SCAN gives hexagonal Co2Si (#194) (at 10 GPa) a density of states within about 0.2 eV of the Fermi energy of 0.695 states/eV per atom.
PBE predicts that a sheet of Bi2S3 (remark: without LO-TO splitting) has an ω_max(Γ) of 257 cm-1.
PBEsol predicts that ScSbSeTe2 (P21/m) (-4.5% biaxial strain in the (001) plane) has a calculated lowest direct bandgap of 0.617 eV.
PBE gives tetragonal K5ClBr4 (#139) a wavenumber of the lowest-lying optical phonon at the Brillouin zone centre (negative if imaginary) of 25.42 cm-1.
r2SCAN predicts that orthorhombic InGaPAs (#24) has a calculated band gap Eg of 0.99 eV.
GFN1-xTB (tight binding) gives GaN (+1.5% biaxial strain in the (0001) plane, other dimensions held) an energy relative to the unstrained structure of 4.195 meV atom⁻¹ and an avg. in-plane stress (+ = tension) of 3.343 GPa.
Measurements on Mg2SiO4 (Pnma) at ambient pressure find a volume of 10.37 Å³/atom (298 K, diffraction). rigid-ion Morse (force field) gives Mg2SiO4 (P-3m1) (at 7.5 GPa) an atomic volume of 10.2 Å^3/atom.
When unstrained Cu (ccp, Fm-3m) is measured, a = 3.615 Å. When unstrained Cu (cubic, Fm-3m) is measured, the density is 8.92 g/cm³ (293 K). PBEsol gives Cu (+3% uniaxial strain along [111]) a lattice parameter a of 3.582 Å, a theoretical density of 9.192 g cm⁻³, a mean nearest-neighbour distance of 2.501 Å, a shortest Cu nearest-neighbour distance of 2.501 Å, a largest Cu–ligand distance in the first coordination shell of 2.564 Å and an avg. transverse strain εT of -0.694 %.
rigid-ion Morse (force field) predicts that tetragonal Ba2SrTi3O9 (#123) (-0.5% uniaxial strain along [001]) has an energy relative to the unstrained structure of 0.147 meV atom⁻¹ and a σ_uniaxial (tensile > 0) of -0.737 GPa.
PBE gives tetragonal Li2Be2CTe (#99) a density of states within about 0.2 eV of the Fermi energy of 0.173 states/eV per atom.
PBE predicts that orthorhombic Co2PdNi (#47) has a ΔEf of 0.06 eV atom⁻¹.
GW (G0W0 from PBE) gives trigonal AlInGa2O6 (#164) a calculated lowest direct bandgap of 3.876 eV.
r2SCAN gives cubic Sc6Al2CN (#225) a ΔEf of -0.99 eV atom⁻¹.
PBEsol predicts that orthorhombic Li2FeO3 (#36) (+2% biaxial strain in the (100) plane) has a lattice parameter a of 8.884 Å, a cell parameter along the b axis of 5.711 Å, a c lattice constant of 5.128 Å, a theoretical density of 3.005 g cm⁻³, a mean nearest-neighbour distance of 1.824 Å and a shortest Li nearest-neighbour distance of 1.975 Å.
PBEsol predicts that NaBiZr2O6 (R3) (+1% biaxial strain in the (10-10) plane) has an energy relative to the unstrained structure of 1.641 meV atom⁻¹ and an avg. in-plane stress (+ = tension) of 1.937 GPa.
PBEsol0 gives trigonal InGaAlAs3 (#156) a calculated band gap Eg of 1.41 eV.
PBE predicts that orthorhombic Sc3TaO7 (#20) has a largest Ta–ligand distance in the first coordination shell of 2.045 Å.
PBE+D3(BJ) predicts that CdSn5O6 (Pmm2) (-1.5% biaxial strain in the (001) plane) has an energy relative to the unstrained structure of 3.896 meV atom⁻¹ and an avg. in-plane stress (+ = tension) of -2.409 GPa.
PW91 gives hexagonal Ti6BSi2 (#189) a DOS at EF of 0.619 states/eV per atom.
r2SCAN gives trigonal SnSi7 (#156) (+2% biaxial strain in the (0001) plane) (remark: doubtful: the gap is so narrow that the bands may be crossed or inverted) a calculated lowest direct bandgap of 0.301 eV.
PBE predicts that orthorhombic CoFe (#65) has a ΔEf of -0.01 eV atom⁻¹.
r2SCAN predicts that tetragonal CoCu3AgCd3 (#99) (remark: not the ground state) has a magnetic moment per atom of 0.23 μB/atom.
Experiment gives HfO2 (monoclinic, P21/c) a highest zone-centre phonon of 774 cm⁻¹ (highest Raman-active mode, Raman spectroscopy). PBEsol gives fluorite HfO2 (remark: without LO-TO splitting) an ω_max(Γ) of 580 cm-1.
PBEsol predicts that chalcopyrite MgSiN2 (I-42d) (+1% uniaxial strain along [110]) has an energy relative to the unstrained structure of 0.580 meV atom⁻¹ and a σ_uniaxial (tensile > 0) of 1.792 GPa.
PET-MAD-S 1.6 (machine-learned potential) predicts that orthorhombic BaAg2TiSe4 (#23) (-1% biaxial strain in the (001) plane) has an energy relative to the unstrained structure of 1.019 meV atom⁻¹ and an avg. in-plane stress (+ = tension) of -0.584 GPa.
PW91 predicts that cubic InSn3 (#225) (+1.6% uniaxial strain along [111]) has a calculated band gap Eg of 0.00 eV.
PBEsol predicts that HfWTi2O8 (Pm) (remark: doubtful) has a density of states within about 0.4 eV of the Fermi energy of 0.417 states/eV per atom.
PBE gives rutile WO2 (P42/mnm) (-1.2% biaxial strain in the (001) plane) a density of states within about 0.2 eV of the Fermi energy of 0.265 states/eV per atom, an energy relative to the unstrained structure of 6.764 meV atom⁻¹ and an avg. in-plane stress (+ = tension) of -7.950 GPa.
GFN1-xTB (tight binding) gives SnSi5C6 (P3m1) (-1.2% biaxial strain in the (10-10) plane) (remark: doubtful) an electron band mass of 0.80 mₑ.
PBEsol predicts that orthorhombic CdCuSSe (#25) has a ΔEf of -0.31 eV atom⁻¹.
PBE gives cubic NiNbMo2 (#225) a K0 of 209 GPa.
LDA gives CeLaCo2Si2 (P4mm) a max. atomic spin moment ms of 0.000 μB.